DFT results

Formula; Space group; Case; Theory; Remark; Result; measured
P3Sb; Pm, no. 6; -; GGA-PBEsol; -; "calculated density 4.408 g/cc; average nearest-neighbour interatomic distance 2.353 Å; unit-cell edge length b 3.635 Å; unit-cell parameter c 5.524 Å; average P-site bond length (6 nearest neighbors) 2.772 Å"; -
GaAl5N3P3; P3m1, no. 156; -; MACE-MPA-0 (machine-learned potential); -; lowest ω_opt(Γ) (< 0 if imaginary) 65.62 cm-1; -
In2GaAlS6 (indium gallium aluminum sulfide); P-6m2, no. 187; -; GGA-PBE; doubtful: it includes the strain energy of another functional's geometry; E_form -0.6 eV atom⁻¹; -
TaSiC2; P63mc; -; GGA-PBE; -; E_form 0.1 eV atom⁻¹; -
Sr4V2Fe7O17; C2; -; PBE+U; -; "lattice constant a 10.82 Å; unit-cell edge length b 6.184 Å; unit-cell parameter c 11.82 Å; cell angle beta (conventional cell) 98.70 °"; -
MgTaNbO6 (magnesium tantalum niobium oxide); P4_2nm, no. 102; +2.25% biaxial strain in the (001) plane; GGA-PBEsol; -; "lattice constant a 4.832 Å; unit-cell parameter c 9.049 Å; calculated density 6.196 g/cc; average nearest-neighbour interatomic distance 1.991 Å; smallest first-neighbour distance of magnesium 2.117 Å; maximum first-shell Mg–neighbour separation r_max 2.140 Å"; -
HfNi12Ga3 intermetallic; P4/mmm, no. 123; +2% biaxial strain in the (001) plane; r²SCAN; doubtful; mean atomic volume 12 Å3/atom; -
21R-SiC; R3m, no. 160; +1.5% uniaxial strain along [1-100], other dimensions held; GGA-PBE; -; computed VBM–CBM gap 1.8 eV; unstrained SiC (21R, R3m): band gap 2.86 eV (exciton energy gap, at 4.2 or 6 K)
Al4PAs2Sb; P3m1, no. 156; on the lattice of Ga4PAs2Sb; GGA-PBEsol; -; "average nearest-neighbour interatomic distance 2.446 Å; average Al-site bond length (4 nearest neighbors) 2.481 Å"; -
MgInGaO4 (magnesium indium gallium oxide); Imma, no. 74; -; GGA-PBEsol; -; "lattice constant a 6.058 Å; unit-cell edge length b 6.200 Å; unit-cell parameter c 8.677 Å; calculated density 5.561 g/cc; average nearest-neighbour interatomic distance 2.024 Å"; -
MgSnN2 (magnesium tin nitride); R3m, no. 160; on the lattice of MgGeN2; HSE; -; computed E_g^dir 1.475 eV; unstrained MgSnN2 (alloy, Fm-3m): band gap 2.3 eV
ScInSiGeO7; C2, no. 5; C2 order with 100% unlike pairs; r²SCAN; -; "calculated density 4.575 g/cc; average nearest-neighbour interatomic distance 1.758 Å; lattice constant a 10.44 Å; unit-cell edge length b 8.689 Å; unit-cell parameter c 6.615 Å; cell angle beta (conventional cell) 115.6 °"; -